{"compound": "Al3In2P3Sb2", "space_group": "No. 8", "method": "PBEsol", "volume [Å³/atom]": 26}
{"compound": "Te", "space_group": "Pm-3m", "method": "r²SCAN", "volume [Å³/atom]": 32, "observed": "Te (P3121): volume 33.99 Å³/atom (diffraction)"}
{"compound": "CSnZr2 MAX phase", "method": "PBEsol", "volume [Å³/atom]": 18}
{"compound": "L12 Pt3Sc", "space_group": "No. 221", "method": "PBEsol", "volume [Å³/atom]": 15, "observed": "volume 15.50 Å³/atom (diffraction)"}